Simulation summary

When the tetragonal Pt$_{2}$Si (100) surface (7.9 Å slab) is calculated with GGA-PBE (remark: doubtful: it includes the strain energy of another functional's geometry), the specific surface energy is 1.57 J/m².

We ran GGA-PBEsol on a (11-20) film of NTa (t ≈ 9 Å, outermost Ta atoms replaced with V) and found that its vacuum work function is 4.14 eV.

When the Pt$_{2}$Si$_{2}$Y (100) surface (space group P4/nmm) (4.2 Å slab) is calculated with GGA-PBE, the theoretical E$_{gap}$ is 0.00 eV. Experiment gives bulk Pt2Si2Y (P4/nmm) a band gap of 0 eV (a metal, no gap).

When zincblende CdS is calculated with GGA-PBEsol, the mean atomic volume is 24.8 Å^3/atom. Measurements on CdS (F-43m) find a volume of 24.81 Å³/atom (diffraction).